According to the study of a defect in HSE06 (with r2SCAN's lattice and size correction), a F-on-O substitution (FO) in orthorhombic Ti₃Sn₂O₁₀ (Cmm2, orthorhombic) has a HSE06 energy separation between the deepest defect level and the nearest band edge of 0.42 eV and a HSE06 donor transition level of the dopant below the conduction-band minimum of 0.42 eV.
According to r2SCAN+rVV10, tetragonal RuNbO₄ (I4₁md, tetragonal) has a computed bandgap energy of 0.0 eV.
At the r2SCAN+rVV10 level, tetragonal Zn₂GeSe₄ (I4̄2m, tetragonal) shows an equilibrium crystal shape (ECS) elongation of 1.21, an ECS flatness of 1, a surface area fraction of the dominant form on the equilibrium crystal shape of 89 %, a weighted surface energy of the Wulff shape of 0.47 J m-2, a nanoparticle formation energy (size 5 nm) of -0.498 eV per atom and a particle sphericity from the Wulff construction of 0.88.
According to r²SCAN, cubic Th₃CoCd₃ (Fd3̄m, cubic) has a computed bandgap energy of 0.0 eV.
At the r²SCAN level, a (010)-oriented surface of monoclinic CdGeO₃ (C2/c, monoclinic) shows a specific surface energy of 0.7 J m-2.
At the r²SCAN level, monoclinic Fe₅Co₂ (C2/m, monoclinic) (elements: metals) shows a formation energy E_f of the most favorable swap defect between two different elements of 0.00 eV.
At the HSE level, ZrCuSiAs-type LaZnAsO (P4/nmm) shows a computed bandgap energy of 1.3 eV. As measured, LaZnAsO (P4/nmm) has a band gap of 1.5 eV (tetragonal ZrCuSiAs-type, quoted from earlier work).
According to r²SCAN, the (11-20) surface of Y2Pt3Cu (R-3m) has a work function Φ of 3.8 eV.